At the PBEsol on HSE06 bands + spin-orbit coupling level, β-GaS (P63/mmc) shows a μh in the basal plane at room temperature of 21.42 cm² V⁻¹ s⁻¹, a hole mobility μh along [001] at room temperature of 160.4 cm² V⁻¹ s⁻¹, a μh along the stress axis at room temperature of 160.4 cm² V⁻¹ s⁻¹ and a mean hole mobility transverse to the applied stress at room temperature of 21.42 cm² V⁻¹ s⁻¹. Experiment gives GaS (P63/mmc) a hole mobility of 5 cm²/(V s) (single crystal, 298 K, Hall mobility, p-type, under illumination, photo-Hall effect) and a hole mobility of 80 cm²/(V s) (295 K).